Ag5InGe (space group P4/mmm, No. 123)
functional: HSE06
density of electronic states g(E) within roughly 0.2 eV on either side of the Fermi level: 0.257 states/eV per atom

pyrite-type MgO2, -3% biaxial strain in the (001) plane
functional: r²SCAN
remark: without LO-TO splitting
highest optical phonon frequency at Γ: 932 1/cm

Ni2B (space group I4/mcm), at 8 GPa
functional: LDA
mean atomic volume: 8.1 Å³ per atom
experiment: Ni2B (I4/mcm) at ambient pressure: volume 8.82 Å³/atom (diffraction)

ZrTiTe4 (space group P2/m), +1.8% shear strain between [010] and [100]
functional: vdW-DF3-opt1
remark: doubtful
density of electronic states g(E) within roughly 0.2 eV on either side of the Fermi level: 0.357 states/eV per atom

hexagonal PdTe, -0.75% uniaxial strain along [0001]
functional: PET-OMat-S (machine-learned potential)
mean atomic volume: 22.0 Å³ per atom
experiment: unstrained PdTe (P63/mmc): volume 21.17 Å³/atom (diffraction)

NiRhF6 (space group R-3, No. 148)
functional: PBEsol
mean atomic volume: 11.7 Å³ per atom

MgInAlSe4 (space group I-4), +1% biaxial strain in the (110) plane
functional: HSE06
calculated energy gap: 2.79 eV

orthorhombic SrCuO2
functional: r²SCAN
density of electronic states g(E) within roughly 0.4 eV on either side of the Fermi level: 0.414 states/eV per atom
spin polarization near the Fermi level: -48.28 %
frequency of the highest optical mode at Γ in the computed cell: 532.8 1/cm
largest atomic spin magnetic moment: 0.566 μB

TiAgCu (space group I4mm, No. 107), on the lattice of ZrAgCu
functional: PBEsol+DMFT
max. long-lived d moment (PM state): 0.598 μB
maximum instantaneous local moment of a d shell: 1.772 μB
quasiparticle mass enhancement 1/Z: 1.695

AuGeTaO5 (space group C2/c, No. 15), on the lattice of AgGeTaO5
functional: PBEsol
lowest zone-center optical phonon frequency (negative if imaginary): -77.08 1/cm

Nb4Co3Ir5 (space group P2/m, No. 10)
functional: PBEsol
formation energy from the elements: -0.29 eV per atom

Ta2TiSi2C5 (space group P3m1, No. 156)
functional: HSE06
density of electronic states g(E) within roughly 0.2 eV on either side of the Fermi level: 0.166 states/eV per atom

HfRuIBr5 (space group Cm, No. 8)
functional: HSE06+D3
mean separation ⟨d⟩ between iodine and its 2 closest neighbors: 2.756 Å
mean separation ⟨d⟩ between bromine and its 2 closest neighbors: 2.570 Å

CaIrN (space group P42/mmc)
functional: HSE06
remark: doubtful: it relaxed to a cell whose proportions differ from the given one's by over 8%
elastic stiffness constant C33: 114.1 GPa
elastic stiffness constant C44: 35.25 GPa
Poisson's ratio ν_H in the Hill approximation: 0.287
longitudinal wave velocity of the polycrystalline aggregate: 5.077 km s⁻¹
transverse elastic wave velocity in the polycrystal: 2.777 km s⁻¹
Debye characteristic temperature from elastic data: 361.2 K

InB3N4 (space group P-43m, No. 215), +2% biaxial strain in the (111) plane
functional: RS-DDH
calculated energy gap: 4.66 eV

Al3Ga3P4As2 (space group P3m1, No. 156)
functional: SCAN
remark: doubtful: it includes the strain energy of another functional's geometry
formation energy from the elements: -0.56 eV per atom

MgVO2 (space group C2/m, No. 12)
functional: r²SCAN
formation energy from the elements: -2.59 eV per atom

Mg2Si (space group P4/nmm, No. 129)
functional: r²SCAN
formation energy from the elements: -0.08 eV per atom
experiment: Mg2Si (Fm-3m): formation enthalpy -67 kJ/mol

SrPt2Cd3 (space group P6/mmm)
functional: BEEF-vdW
remark: without LO-TO splitting
highest optical phonon frequency at Γ: 188 1/cm

BaSrMgAs2 (space group Cmc21, No. 36)
functional: r²SCAN
formation energy from the elements: -1.30 eV per atom

Cs2N3Br (space group P4/mbm, No. 127)
functional: revTPSS
mean atomic volume: 28.5 Å³ per atom

YAgS2 (space group C2/m, No. 12)
functional: HSE06
formation energy from the elements: -1.55 eV per atom

NbNi2Sn (space group Fm-3m, No. 225)
functional: LDA (VWN)
density of electronic states g(E) within roughly 0.2 eV on either side of the Fermi level: 0.600 states/eV per atom
⟨v_F⟩: 3.894 10⁵ m/s

RhAgCu4 (space group F-43m)
functional: HSE06
remark: without LO-TO splitting
highest optical phonon frequency at Γ: 349 1/cm